{"formula": "CdSe", "sg": "Fm-3m", "case": "As substituting for Cd, 1 in 16", "xc": "PBEsol", "lattice constant a [Å]": 5.622, "mean distance from the doped site to its 6 nearest neighbours [Å]": 2.721, "change in volume per atom [%]": -0.310}
{"formula": "HfS2Cl2", "case": "I substituting for Cl in a sheet, 1 of 12 replaced", "xc": "HSE06", "lattice constant a [Å]": 6.469, "lattice constant b [Å]": 11.79, "height between the outermost atoms [Å]": 3.986, "mean distance from the doped site to its 2 nearest neighbours [Å]": 2.949, "change in area per atom [%]": 1.461}
{"formula": "ZrF4", "sg": "I4_1/amd", "case": "Ti substituting for Zr, 1 of 8 replaced", "xc": "HSE06", "lattice constant a [Å]": 6.467, "lattice constant c [Å]": 5.780, "mean distance from the doped site to its 8 nearest neighbours [Å]": 2.014, "change in volume per atom [%]": -1.734}
{"formula": "ZrRuPdGa", "sg": "I-4m2", "xc": "r2SCAN", "lattice constant a [Å]": 4.240, "lattice constant c [Å]": 7.041}
{"formula": "La2MnRh3Sb4", "sg": "C222", "case": "Co substituting for Rh (5-fold site), 1 of 9 replaced", "xc": "r2SCAN", "lattice constant a [Å]": 6.435, "lattice constant b [Å]": 6.445, "lattice constant c [Å]": 10.62, "mean distance from the doped site to its 5 nearest neighbours [Å]": 2.508, "change in volume per atom [%]": -0.927}
{"formula": "SmPtSi", "sg": "I4_1md", "xc": "PBEsol", "lattice constant a [Å]": 4.184, "lattice constant c [Å]": 14.16, "density [g/cm³]": 10.01, "mean distance to the nearest neighbour [Å]": 2.632, "shortest distance between two atoms [Å]": 2.381}
{"formula": "MgZrRhIn", "sg": "F-43m", "case": "Hf substituting for Zr, 1 of 16 replaced", "xc": "r2SCAN", "lattice constant a [Å]": 6.598, "mean distance from the doped site to its 8 nearest neighbours [Å]": 2.843, "change in volume per atom [%]": -0.084}
{"formula": "HfSiC2", "sg": "P-4m2", "case": "Ga substituting for Si, 1 of 8 replaced", "xc": "r2SCAN", "lattice constant a [Å]": 3.321, "lattice constant c [Å]": 4.785, "mean distance from the doped site to its 4 nearest neighbours [Å]": 2.131, "change in volume per atom [%]": 1.005}
{"formula": "GaAl7P7As", "sg": "Cm", "xc": "r2SCAN", "lattice constant a [Å]": 25.50, "lattice constant b [Å]": 3.890, "lattice constant c [Å]": 6.735, "β of the conventional cell [°]": 95.03}
{"formula": "4H-PbI2", "case": "Bi substituting for Pb, 12.5% Bi substitution", "xc": "r2SCAN+D3(BJ)", "lattice constant a [Å]": 4.647, "lattice constant c [Å]": 13.91, "mean distance from the doped site to its 6 nearest neighbours [Å]": 3.215, "change in volume per atom [%]": 0.784}
{"formula": "CaY6Se8", "sg": "Fm-3m", "case": "S substituting for Se (5-fold site), 12.5% S substitution", "xc": "r2SCAN", "lattice constant a [Å]": 11.45, "mean distance from the doped site to its 5 nearest neighbours [Å]": 2.793, "change in volume per atom [%]": -1.333}
{"formula": "ordered Sr0.25Ca0.75Pd", "sg": "P4/mmm", "xc": "r2SCAN", "lattice constant a [Å]": 5.032, "lattice constant c [Å]": 7.105}
{"formula": "Ca2AgGa3Al4", "sg": "P-4m2", "xc": "r2SCAN", "lattice constant a [Å]": 4.238, "lattice constant c [Å]": 11.11}
{"formula": "Pd2Sn", "sg": "Pnma", "xc": "r2SCAN", "lattice constant a [Å]": 5.669, "lattice constant b [Å]": 4.368, "lattice constant c [Å]": 8.169, "density [g/cm³]": 10.89, "mean distance to the nearest neighbour [Å]": 2.701, "shortest distance between two atoms [Å]": 2.688, "experimental value": "a = 5.662 Å (X-ray diffraction, on the paper's own axes), density = 11.08 g/cm³ (paolovite, calculated from cell, X-ray)"}
{"formula": "GaAl3As4", "sg": "I-42m", "case": "Hg substituting for Al (site 1 of 2), 1 in 12", "xc": "r2SCAN", "lattice constant a [Å]": 5.671, "lattice constant c [Å]": 11.50, "mean distance from the doped site to its 4 nearest neighbours [Å]": 2.622, "change in volume per atom [%]": 1.194}
{"formula": "Hf4ZnGeC2", "sg": "P-6m2", "xc": "r2SCAN", "lattice constant a [Å]": 3.277, "lattice constant c [Å]": 13.83}
{"formula": "DyAgPb", "sg": "P6_3mc", "xc": "PBEsol", "lattice constant a [Å]": 4.756, "lattice constant c [Å]": 7.466, "density [g/cm³]": 10.84, "mean distance to the nearest neighbour [Å]": 2.918, "shortest distance between two atoms [Å]": 2.829}
{"formula": "IrSnSe", "sg": "P21/c", "case": "Sb substituting for Sn, 1 in 12", "xc": "r2SCAN", "lattice constant a [Å]": 6.436, "lattice constant b [Å]": 6.368, "lattice constant c [Å]": 6.473, "mean distance from the doped site to its 4 nearest neighbours [Å]": 2.659, "change in volume per atom [%]": 0.166}
{"formula": "MgPtAl5", "sg": "P4/mmm", "xc": "r2SCAN", "lattice constant a [Å]": 4.218, "lattice constant c [Å]": 6.789}
{"formula": "W3ReSSe7", "sg": "P1", "case": "Sc substituting for W (next to 2 S and 4 Se), 1 of 6 replaced", "xc": "r2SCAN+D3(BJ)", "lattice constant a [Å]": 3.363, "lattice constant b [Å]": 5.771, "lattice constant c [Å]": 13.04, "mean distance from the doped site to its 6 nearest neighbours [Å]": 2.570, "change in volume per atom [%]": 1.121}
{"formula": "TaMoN", "sg": "P4/nmm", "case": "Na substituting for Ta, 1 of 8 replaced", "xc": "r2SCAN", "lattice constant a [Å]": 3.091, "lattice constant c [Å]": 7.768, "mean distance from the doped site to its 5 nearest neighbours [Å]": 2.281, "change in volume per atom [%]": 0.336}
{"formula": "Sc3SiSe2", "sg": "Immm", "case": "S substituting for Se, 25% S", "xc": "r2SCAN", "lattice constant a [Å]": 3.833, "lattice constant b [Å]": 5.410, "lattice constant c [Å]": 11.60, "mean distance from the doped site to its 6 nearest neighbours [Å]": 2.692, "change in volume per atom [%]": -2.229}
{"formula": "LaNi2Si2", "sg": "P4/nmm", "xc": "r2SCAN", "lattice constant a [Å]": 4.071, "lattice constant c [Å]": 9.704, "density [g/cm³]": 6.452, "mean distance to the nearest neighbour [Å]": 2.508, "shortest distance between two atoms [Å]": 2.351}
{"formula": "Au5AgGa2", "sg": "I4/mcm", "xc": "r2SCAN", "lattice constant a [Å]": 7.075, "lattice constant c [Å]": 11.03}